Relaxed structures from a DFT study of interstitial Pt in CaF2 (Fm-3m)

They can include metastable forms and reference structures, such as a clean host or a free molecule. Learned potentials proposed many of the starting structures, and made any amorphous part.

A periodic cell (Ca20F40Pt, charge -1, net moment 1 μB), relaxed in DD-RSH-CAM:
61
Lattice="-2.7192 5.4383 8.1575 8.1575 5.4383 2.7192 -8.1575 5.4383 -2.7192" pbc="T T T"
F -4.104 6.785 -1.329
F -6.811 6.896 -1.345
Ca -2.743 2.762 -0.084
Ca -5.45 5.524 -0.009
Ca -2.711 8.207 0.056
F -4.032 4.228 1.071
F -1.271 4.056 1.182
F -6.782 6.904 1.344
F 1.37 9.646 1.317
F 1.322 4.211 1.386
F -1.298 6.847 1.39
F 4.014 6.769 1.4
F -4.055 6.886 1.386
F 1.371 6.928 1.369
F -4.042 9.615 1.418
F -1.321 9.563 1.454
F 3.842 3.977 1.586
Ca -2.572 5.309 2.451
Ca 0.007 2.824 2.708
Ca -5.45 8.254 2.738
Ca 0.069 8.295 2.749
Ca -2.693 10.979 2.696
Ca 2.668 5.526 2.816
F -1.103 4.379 3.909
F 6.799 6.846 4.026
F -9.598 9.634 4.006
F -6.832 9.604 4.04
F 1.433 4.15 4.106
F 1.433 6.894 4.112
F 4.092 6.878 4.062
F -4.043 9.479 4.082
F 1.409 9.627 4.072
F -1.304 9.776 4.104
F -4.07 12.01 4.081
F -1.343 12.428 4.07
F -1.145 7.148 4.191
Pt -3.914 6.412 4.571
Ca -0.029 5.572 5.424
Ca -5.46 10.951 5.444
Ca -0.009 11.077 5.407
Ca -2.938 13.69 5.385
Ca -2.524 8.491 5.502
Ca 2.76 8.186 5.576
F 4.799 8.899 6.037
F -4.028 6.961 6.727
F -6.804 9.511 6.673
F 1.106 9.617 6.708
F 1.283 6.813 6.799
F -4.064 9.661 6.765
F 1.221 12.344 6.811
F -1.438 12.385 6.768
F -1.372 6.942 6.863
F -1.352 9.714 6.886
F -4.094 12.304 6.892
F 2.97 8.564 7.839
Ca -2.733 5.544 8.141
Ca -0.051 13.708 8.103
Ca 0.001 8.162 8.181
Ca -2.684 11.009 8.153
Ca 2.262 10.6 8.334
F 3.954 9.731 9.761

A periodic cell (Ca20F40Pt, charge -2), relaxed in DD-RSH-CAM with forces of up to 0.14 eV/Å left:
61
Lattice="-2.7192 5.4383 8.1575 8.1575 5.4383 2.7192 -8.1575 5.4383 -2.7192" pbc="T T T"
F -6.809 6.929 -1.324
Ca -0.023 0.129 0.026
Ca -2.778 2.748 -0.019
Ca -5.479 5.54 -0.038
Ca -2.7 8.23 0.023
F -1.247 4.013 1.138
F -4.154 4.164 1.093
F -4.062 6.868 1.15
F -6.801 6.887 1.345
F 1.35 9.644 1.328
F 1.336 4.219 1.392
F -1.294 6.828 1.392
F 4.005 6.811 1.402
F 1.359 6.926 1.373
F -4.038 9.587 1.408
F 3.898 4.025 1.54
F -1.339 9.536 1.469
Ca -2.608 5.256 2.35
Ca -0.018 2.815 2.736
Ca -5.439 8.198 2.732
Ca -2.718 10.952 2.747
Ca 2.682 5.51 2.803
Ca 0.045 8.286 2.775
F -1.069 4.449 3.862
F -9.587 9.611 3.998
F 1.442 4.141 4.103
F 4.104 6.821 4.055
F 1.482 6.9 4.088
F -4.104 9.502 4.094
F -6.85 9.621 4.054
F 1.353 9.636 4.079
F -1.377 9.771 4.14
F -4.077 12.017 4.107
Pt -3.9 6.344 4.234
F 6.823 6.797 4.204
F -1.319 12.445 4.169
F -1.038 7.228 4.334
Ca -0.009 5.585 5.437
Ca -5.475 10.944 5.422
Ca -0.038 11.043 5.432
Ca -2.907 13.725 5.352
Ca 2.813 8.239 5.551
Ca -2.657 8.345 5.55
F 4.979 8.716 5.889
F -6.834 9.531 6.701
F -6.847 12.236 6.727
F 1.325 6.87 6.757
F -4.121 9.705 6.768
F 1.095 9.666 6.77
F -1.461 12.36 6.811
F 1.154 12.378 6.817
F -1.331 6.881 6.921
F -1.405 9.65 6.883
F -4.106 12.335 6.879
F -3.995 7.058 7.07
F 3.073 8.672 7.754
Ca -2.7 10.998 8.133
Ca -0.072 13.715 8.111
Ca 0.008 8.203 8.162
Ca 2.386 10.714 8.329
F 3.993 9.737 9.773

A periodic cell (Ca20F40Pt, charge +1, net moment 1 μB), relaxed in HSE06:
61
Lattice="-2.7192 5.4383 8.1575 8.1575 5.4383 2.7192 -8.1575 5.4383 -2.7192" pbc="T T T"
Ca -8.132 5.435 -2.706
F -6.807 6.791 -1.338
F -4.123 6.814 -1.328
Ca -2.723 2.736 -0.014
Ca -5.436 5.437 0
Ca -2.758 8.192 0.036
Ca 0 5.427 0.188
F -4.066 4.086 1.341
F 1.395 6.794 1.337
F -1.352 9.517 1.323
F 1.384 9.509 1.348
F -1.37 4.062 1.368
F 1.348 4.072 1.425
F 4.072 4.098 1.376
F -6.823 6.774 1.375
F -4.098 6.804 1.373
F -1.362 6.797 1.396
F -4.107 9.52 1.385
Ca -2.713 10.888 2.533
Ca 0.008 2.702 2.734
Ca -2.738 5.439 2.707
Ca 2.723 5.437 2.72
Ca -5.453 8.146 2.716
Ca 0.045 8.122 2.683
F 4.095 6.804 4.014
F -1.241 9.373 3.998
F -4.177 12.364 3.982
F -1.374 4.015 4.07
F 1.358 4.051 4.093
F -1.334 6.697 4.073
F 1.372 6.778 4.061
F 6.814 6.814 4.071
F -4.08 6.86 4.086
F -9.51 9.453 4.072
F -6.76 9.518 4.086
F 1.409 9.5 4.05
F -3.992 9.614 4.108
F -1.43 12.133 4.099
Ca 0.02 5.396 5.421
Ca -2.604 7.983 5.441
Ca 2.711 8.174 5.387
Ca 0.156 10.772 5.445
Pt -2.716 10.877 5.439
Ca -5.591 10.982 5.432
Ca -2.828 13.766 5.438
F -1.336 6.701 6.813
F 1.305 6.814 6.781
F -4.059 6.861 6.809
F -6.766 9.539 6.783
F 1.42 9.501 6.816
F -4.002 9.619 6.779
F 4.06 9.613 6.785
F -1.44 12.137 6.772
F 1.327 12.235 6.792
F -1.254 9.388 6.896
F -4.194 12.38 6.878
Ca 0.014 8.139 8.211
Ca 2.704 10.92 8.177
Ca 0.019 13.607 8.162
F 4.059 9.618 9.521
F 1.366 12.262 9.504

A periodic cell (Ca20F40Pt, charge +2), relaxed in DD-RSH-CAM with forces of up to 0.24 eV/Å left:
61
Lattice="-2.7192 5.4383 8.1575 8.1575 5.4383 2.7192 -8.1575 5.4383 -2.7192" pbc="T T T"
F -6.745 6.783 -1.471
Ca -5.392 5.403 -0.06
Ca -2.719 2.719 -0.003
Ca -2.719 8.157 -0.003
Ca -0.046 5.406 0.051
F 1.409 4.092 1.244
F -6.641 6.736 1.189
F -4.057 4.076 1.317
F -3.999 6.775 1.319
F -3.996 9.536 1.322
F -1.369 6.789 1.368
F -1.367 9.522 1.368
F -1.344 4.061 1.477
F 1.31 6.782 1.47
F 1.308 9.53 1.464
Ca 0.205 2.718 2.502
Ca -5.245 8.155 2.528
Ca -2.755 5.461 2.67
Ca 2.765 5.469 2.661
Pt -8.159 8.151 2.718
Ca -0.055 8.153 2.719
Ca -2.753 10.851 2.671
Ca 8.111 5.472 2.774
F -7.078 9.41 3.786
F 1.531 4.108 3.894
F 4.1 6.797 4.036
F -4.209 6.794 4.052
F -1.451 6.781 4.063
F 1.364 6.846 4.109
F 1.369 9.446 4.102
F -4.208 9.52 4.052
F -1.445 9.531 4.06
F -3.95 12.232 4.099
F 6.813 6.814 4.197
F -9.674 9.579 4.243
F -1.07 3.971 4.357
F -1.08 12.343 4.364
Ca -0.009 5.745 5.444
Ca 2.809 8.153 5.418
Ca 0.009 10.571 5.426
Ca -2.809 8.161 5.453
Ca -5.404 10.9 5.481
Ca -2.911 13.595 5.624
F 1.072 12.343 6.515
F -6.813 9.499 6.673
F -4.1 6.799 6.835
F 1.446 6.782 6.811
F -1.37 6.868 6.769
F -4.1 9.516 6.835
F -1.364 9.468 6.761
F 1.451 9.532 6.807
F 4.21 9.519 6.82
F -6.791 12.229 6.783
F -4.163 12.215 6.83
F -1.533 12.206 6.978
Ca 0.055 8.161 8.152
Ca 2.755 10.852 8.201
Ca -0.205 13.594 8.368
F 1.345 12.253 9.394
F 1.369 9.524 9.502
F 4 9.538 9.552

A periodic cell (Ca20F40Pt, charge +2, atomic moments summing to 2 μB), relaxed in r2SCAN:
61
Lattice="-2.7192 5.4383 8.1575 8.1575 5.4383 2.7192 -8.1575 5.4383 -2.7192" pbc="T T T"
F -6.736 6.775 -1.416
Ca -2.704 2.718 0
Ca -5.369 5.407 -0.026
Ca -0.002 5.431 0.016
Ca -2.703 8.157 0
F -6.689 6.672 1.284
F -3.998 6.764 1.343
F -4.075 9.518 1.346
F -4.039 4.062 1.351
F -1.323 4.062 1.394
F 1.4 4.092 1.36
F 4.092 4.097 1.363
F -1.341 6.779 1.356
F 1.351 6.784 1.361
F -1.367 9.51 1.364
F 1.33 9.538 1.417
Ca 0.084 2.662 2.501
Ca -2.695 5.427 2.702
Ca 2.753 5.444 2.705
Ca 8.12 5.467 2.745
Ca -5.202 8.095 2.675
Ca -0.026 8.13 2.706
Pt -8.14 8.157 2.719
Ca -2.72 10.858 2.698
F -6.914 9.473 4.024
F 1.339 3.919 4.121
F 1.363 6.72 4.074
F -4.07 6.778 4.098
F -1.392 6.804 4.082
F 4.098 6.78 4.059
F 6.789 6.79 4.106
F 1.404 9.398 4.054
F -4.112 9.522 4.08
F -1.38 9.512 4.064
F -4.012 12.23 4.079
F -1.21 12.28 4.134
F -1.284 4.033 4.196
F -9.592 9.641 4.155
Ca 2.775 8.127 5.41
Ca 0.084 10.634 5.371
Ca -0.051 5.679 5.507
Ca -2.743 8.186 5.468
Ca -5.403 10.894 5.461
Ca -2.921 13.656 5.482
F 1.318 12.28 6.68
F -4.086 6.812 6.807
F 1.413 6.802 6.815
F -1.371 6.915 6.823
F -6.757 9.524 6.77
F -4.064 9.534 6.819
F 1.424 9.508 6.795
F 4.102 9.535 6.779
F -1.329 9.593 6.804
F -6.757 12.242 6.794
F -4.048 12.234 6.813
F -1.304 12.394 6.756
Ca 0.059 8.183 8.173
Ca 2.726 10.887 8.175
Ca -0.052 13.652 8.377
F 4.031 9.549 9.533
F 1.355 12.25 9.483

A periodic cell (Ca20F40Pt, charge +1, net moment 1 μB), relaxed in DD-RSH-CAM:
61
Lattice="-2.7192 5.4383 8.1575 8.1575 5.4383 2.7192 -8.1575 5.4383 -2.7192" pbc="T T T"
F -6.799 6.799 -1.397
Ca -2.723 2.72 0.001
Ca -5.402 5.41 -0.025
Ca -2.721 8.157 0.001
F -4.071 4.063 1.348
F -1.345 4.083 1.3
F 1.369 4.094 1.347
F -6.685 6.658 1.293
F -4.029 6.782 1.338
F -1.349 6.804 1.342
F 4.065 4.072 1.379
F 1.345 6.785 1.375
F 4.059 6.794 1.421
F -4.106 9.495 1.377
F -1.38 9.525 1.368
F 1.357 9.516 1.399
Ca 0.002 2.729 2.527
Ca 2.721 5.417 2.736
Ca -2.727 5.454 2.674
Ca 8.116 5.467 2.746
Ca -5.279 8.058 2.726
Pt -8.16 8.158 2.72
Ca -0.027 8.162 2.709
Ca -2.733 10.87 2.714
F -1.467 4.209 4.003
F 1.275 3.969 4.093
F 1.343 6.737 4.073
F -4.021 6.785 4.092
F 4.073 6.773 4.093
F 6.771 6.801 4.092
F -1.375 6.895 4.068
F -6.889 9.409 4.06
F 1.377 9.418 4.078
F -4.113 9.517 4.074
F -1.366 9.581 4.086
F -9.635 9.657 4.147
F -4.049 12.237 4.086
F -1.273 12.347 4.099
Ca -0.11 5.618 5.437
Ca 2.734 8.116 5.422
Ca 0.103 10.698 5.44
Ca -5.43 10.886 5.445
Ca -2.883 13.695 5.433
Ca -2.737 8.197 5.455
F 1.359 6.736 6.793
F -4.092 6.815 6.814
F -1.382 6.897 6.802
F 1.371 9.42 6.809
F -6.776 9.516 6.785
F -4.078 9.543 6.784
F 4.015 9.53 6.786
F -1.349 9.579 6.805
F -6.783 12.229 6.79
F -4.055 12.258 6.783
F -1.281 12.346 6.786
F 1.462 12.106 6.875
Ca -2.726 10.898 8.143
Ca 0.02 8.156 8.17
Ca 2.722 10.864 8.204
Ca -0.006 13.587 8.351
F 4.024 9.533 9.54

A periodic cell (Ca20F40Pt, charge +3, atomic moments summing to 1 μB), relaxed in r2SCAN with forces of up to 0.12 eV/Å left:
61
Lattice="-2.7192 5.4383 8.1575 8.1575 5.4383 2.7192 -8.1575 5.4383 -2.7192" pbc="T T T"
F -6.815 6.714 -1.636
Ca -2.978 2.748 -0.046
Ca -5.441 5.494 -0.037
Ca -2.811 8.268 0.043
Ca -0.063 10.651 0.046
F -1.243 4.362 1.2
F -1.168 7.089 1.189
F -1.303 1.662 1.297
F -4.094 4.11 1.331
F 1.399 6.468 1.336
F -4.028 6.832 1.332
F -6.777 6.86 1.293
F 1.484 3.786 1.44
F 1.339 9.371 1.355
F -4.091 9.551 1.368
F -1.42 9.626 1.479
Ca -2.783 5.44 2.664
Ca -5.473 8.199 2.673
Ca 2.751 5.4 2.777
Ca -2.751 10.992 2.755
Ca 0.003 2.807 2.942
Ca 0.018 8.315 2.86
F -1.399 6.831 3.894
F -1.405 4.17 4.022
F -4.162 6.791 3.99
F 1.369 6.899 4.018
F -6.823 9.554 4.016
F -4.104 9.575 3.962
F -9.518 9.792 4.02
F 1.331 4.18 4.117
F 4.072 6.819 4.092
F 1.374 9.644 4.095
F -4.098 12.318 4.115
F -1.363 12.302 4.097
F -1.359 9.604 4.196
Ca -2.821 8.138 5.084
Ca -5.459 10.805 5.344
Ca -2.749 13.735 5.323
Ca -0.002 5.584 5.388
Ca 2.699 8.209 5.429
Ca 0.023 10.983 5.441
F -1.245 7.477 6.621
F -4.18 9.213 6.642
F -3.873 6.709 6.823
F 1.398 6.795 6.769
F -6.853 9.599 6.764
F 1.293 9.574 6.788
F 4.028 9.593 6.769
F -4.048 11.874 6.756
F -6.676 12.255 6.818
F 1.334 12.293 6.778
F -1.382 12.611 6.767
F -1.616 10.189 7.066
Ca -2.682 8.401 8.093
Ca 2.704 10.933 8.135
Pt -2.698 11.523 8.144
Ca 0.075 13.722 8.095
Ca 0.325 8.144 8.212
F 4.069 9.36 9.538
F 1.432 9.605 9.534
F 1.32 12.283 9.483

A periodic cell (Ca20F40Pt, charge +1, atomic moments summing to 1 μB), relaxed in r2SCAN:
61
Lattice="-2.7192 5.4383 8.1575 8.1575 5.4383 2.7192 -8.1575 5.4383 -2.7192" pbc="T T T"
Ca -8.138 5.438 -2.707
F -6.807 6.79 -1.341
F -4.12 6.817 -1.327
Ca -2.726 2.735 -0.015
Ca -5.441 5.439 0
Ca -2.762 8.193 0.042
Ca -0.006 5.428 0.176
F -4.072 4.086 1.338
F 1.389 6.797 1.333
F -1.352 9.517 1.324
F 1.38 9.511 1.345
F -1.375 4.061 1.368
F 1.347 4.071 1.422
F 4.069 4.099 1.377
F -6.827 6.776 1.374
F -4.104 6.804 1.374
F -1.372 6.798 1.395
F -4.114 9.52 1.384
Ca -2.717 10.888 2.542
Ca 0.004 2.703 2.733
Ca -2.744 5.441 2.707
Ca 2.717 5.439 2.717
Ca -5.459 8.146 2.716
Ca 0.037 8.123 2.678
F 4.087 6.806 4.015
F -1.258 9.388 3.989
F 1.397 9.499 4.045
F -4.173 12.351 3.974
F -1.382 4.027 4.068
F 1.354 4.055 4.088
F -1.334 6.709 4.07
F -4.084 6.85 4.086
F 1.364 6.78 4.061
F 6.809 6.817 4.069
F -9.518 9.466 4.071
F -6.768 9.518 4.085
F -4.008 9.6 4.107
F -1.428 12.15 4.103
Ca 0.017 5.398 5.42
Ca -2.613 7.999 5.438
Ca 2.703 8.175 5.384
Ca 0.141 10.776 5.445
Pt -2.723 10.876 5.438
Ca -5.583 10.977 5.431
Ca -2.832 13.758 5.436
F -1.332 6.713 6.813
F 1.308 6.818 6.776
F -4.061 6.85 6.806
F -6.773 9.539 6.783
F 1.407 9.495 6.817
F -4.016 9.604 6.773
F 4.046 9.603 6.78
F -1.437 12.155 6.767
F 1.325 12.234 6.791
F -1.271 9.405 6.902
F -4.185 12.365 6.888
Ca 0.011 8.141 8.209
Ca 2.698 10.915 8.174
Ca 0.016 13.607 8.158
F 4.048 9.607 9.527
F 1.362 12.261 9.505

A periodic cell (Ca20F40Pt, charge -1, atomic moments summing to 0.8 μB), relaxed in r2SCAN:
61
Lattice="-2.7192 5.4383 8.1575 8.1575 5.4383 2.7192 -8.1575 5.4383 -2.7192" pbc="T T T"
F -4.207 4.134 -1.382
F -6.888 6.82 -1.318
F -4.252 6.897 -1.313
Ca -2.788 2.772 -0.086
Ca -5.56 5.46 0.001
Ca -0.102 5.498 0.03
Ca -2.847 8.178 0.03
Ca -0.072 10.781 0.083
F -1.55 9.512 1.191
F -4.061 4.086 1.294
F -1.404 4.099 1.305
F 1.295 4.113 1.437
F 4 4.113 1.397
F -6.902 6.793 1.393
F -4.183 6.798 1.356
F -1.455 6.839 1.37
F 1.287 6.809 1.379
F 1.292 9.473 1.351
F -4.189 9.559 1.438
Ca -2.655 11.103 2.559
Ca -0.064 2.722 2.746
Ca -2.808 5.387 2.668
Ca 2.665 5.448 2.728
Ca -5.553 8.076 2.737
Ca -0.054 8.197 2.85
F -0.68 10.301 3.263
F -1.42 6.572 3.977
F 4.037 6.873 4.001
F 6.79 6.926 3.966
F 1.304 4.038 4.1
F -1.429 4.073 4.074
F -4.142 6.664 4.076
F 1.36 6.721 4.072
F -9.611 9.429 4.065
F -6.893 9.527 4.089
F 1.557 9.534 4.077
F -4.236 12.336 4.053
F -1.514 12.413 4.097
Pt -3.779 9.564 4.462
F -0.399 8.44 5.145
Ca -0.012 5.398 5.414
Ca 2.605 8.172 5.437
Ca -0.134 10.734 5.381
Ca -2.841 13.595 5.437
Ca -5.71 11.065 5.497
Ca -2.465 7.71 5.606
F -4.231 9.588 6.698
F -4.106 6.74 6.831
F 1.254 6.849 6.804
F 3.993 9.508 6.763
F -1.463 12.174 6.79
F 1.25 12.214 6.796
F -4.233 12.269 6.829
F 1.293 9.559 6.88
F -1.283 6.528 7.014
F -1.62 9.453 7.004
Ca -0.096 13.564 8.137
Ca -0.109 8.22 8.156
Ca 2.647 10.876 8.153
F 3.983 9.517 9.47
F 1.305 12.262 9.489
